DFT results

[PBE] ilmenite-type ZnGeO3, neutral germanium vacancy (VGe), 40-atom simulation cell, with respect to the elemental phases: formation energy = 9.8 eV
[LDA] Mg3Au (space group P63/mmc), (0001) surface, 12.9 Å film (remark: doubtful: it includes the strain energy of another functional's geometry): surface energy = 1.1 J/m2
[PBE] ordered Sc0.8Al0.2N (space group C2/m), neutral nitrogen vacancy (VN) (next to 2 Al and 4 Sc), 30-atom supercell: mean outward shift of the defect site's first shell of neighbours = 0.081 Å, largest shift of a host atom = 0.121 Å
[PBEsol] FeTeS (space group Pmn2_1): lattice constant a = 3.610 Å, lattice constant b = 4.776 Å, lattice constant c = 5.773 Å, density = 7.189 g/cm³, mean distance to the nearest neighbour = 2.329 Å, shortest distance between two atoms = 2.266 Å
[PBE] ordered Sn0.5Ge0.5O2 (space group I-4m2), neutral oxygen vacancy (VO) (next to 1 Ge and 2 Sn), 30-atom supercell: mean outward shift of the defect site's first shell of neighbours = -0.159 Å, largest shift of a host atom = 0.396 Å
[PBEsol] Ag3Rh (space group Cmmm): volume = 16 Å³/atom
[PBEsol] anti-CdCl2-type Cs2O(11-20), film 10.3 angstroms in thickness: electron affinity = 1.4 eV [experimental value: Cs2O (R-3m): electron affinity 0.6 eV (n-type)]
[PBEsol] Ta2HfC3 (space group Cmcm): lattice constant a = 4.493 Å, lattice constant b = 13.48 Å, lattice constant c = 4.500 Å, density = 14.05 g/cm³, mean distance to the nearest neighbour = 2.226 Å, shortest distance between two atoms = 2.218 Å
[PBE+D3(BJ)] GeSe2, neutral selenium-on-germanium antisite (SeGe) in a sheet, 36-atom simulation cell, Se-rich chemical potentials (remark: doubtful: it includes the strain energy of another functional's geometry): formation energy = 1.8 eV
[PBEsol] alpha-AlLiO2(11-20) (space group R-3m), film 5.6 angstroms in thickness: surface energy = 2.1 J/m2
[PBEsol] Ni3Sn-type InTi3(0001), film 9.5 angstroms in thickness: work function = 4.3 eV
[LDA] VZrC2 (space group P4/mmm): density of states within about 0.4 eV of the Fermi level = 0.441 states/eV per atom
[PET-MAD-S 1.6 (machine-learned potential)] Pd (space group Fm-3m), (001) surface, 17.4 Å film: surface energy = 1.7 J/m2 [experimental value: Pd (fcc, Fm-3m): mean surface energy 2.1 J/m²]
[MACE-MPA-0 (machine-learned potential)] Mn4Al11 (space group P-1), Co substituting for Mn (site 1 of 2), 1 in 8: substitution energy = -0.3 eV
[MACE-MPA-0 (machine-learned potential)] NbRuO4 (space group Cmmm): lowest optical phonon at the zone centre (negative if imaginary) = -98.78 cm⁻¹
[PBE] ordered GeAs0.5P0.5, two-dimensional (2D) nanosheet: formation energy = 0.0 eV/atom
[PBE+D3(BJ)] NiClBr (space group R3m), two-dimensional (2D) nanosheet, layer number N = 1: cleavage energy = 0.2 J/m2
[PBEsol] HfZr3O8 (space group C222): calculated band gap = 4.0 eV
[PBE] ordered Sc0.6Al0.4N (space group C2/m): volume = 10 Å³/atom
[PBE] Al2GaSb3 (space group P3m1), neutral aluminum vacancy (VAl) (site 2 of 2), 24-atom supercell: calculated gap between filled and empty levels = 0.000 eV
[PBE+D3(BJ)] AgLaOS(100) (space group P4/nmm), film 16.4 angstroms in thickness: ionization potential = 4.0 eV
[PET-OMAD-S (machine-learned potential)] Pb3Sr (space group Pm-3m): volume = 30 Å³/atom [experimental value: Pb3Sr (P4/mmm): volume 30.84 Å³/atom (diffraction)]
[PBE] Ni3Cd2Sn2 (space group C2/m), (001) surface, 14.7 Å film: surface energy = 0.8 J/m2
[PBEsol] Pd7Se2(010) (space group P2_1/c), film 5.3 angstroms in thickness: mean distance to the nearest neighbour = 2.417 Å, distance between the film's outermost nuclei = 5.152 Å, shortest distance between two atoms = 2.346 Å
[PBE] ordered In0.5Ga0.5N (space group R3m), carbon substituting for nitrogen (CN) (next to 1 Ga and 3 In), on 1 of 14 sublattice sites (remark: doubtful: the moment doesn't fit the electron count, so bands are partly filled on this k-mesh): net spin moment of the cell = 0.852 μB, largest spin moment on one atom = 0.212 μB
[LDA] PdSe2(001) (space group Pa-3), film 15.8 angstroms in thickness: density of states within about 0.2 eV of the Fermi level = 0.572 states/eV per atom
[LDA] FeNi3(100) (space group I4/mmm), film 5.3 angstroms in thickness: surface energy = 3.4 J/m2
[HSE06@PBE] GaSb, thin (110)-oriented layer, thickness ≈ 9 Å: calculated smallest direct gap = 1.320 eV
[PBEsol] ordered NbAs0.5P0.5(010) (space group Imm2), film 5.1 angstroms in thickness: work function = 4.5 eV
[LDA] 3R-MoS2 (space group R3m), sheet, 3 layers (remark: doubtful): electron affinity = 4.4 eV [experimental value: MoS2 (P63/mmc): electron affinity 4 eV]
[r²SCAN] ordered ZnS0.5Se0.5(11-20) (space group P3m1), film 9.9 angstroms in thickness: ionization potential = 6.2 eV
[r²SCAN] AlIn2GaTe4 (space group I222): formation energy = -0.2 eV/atom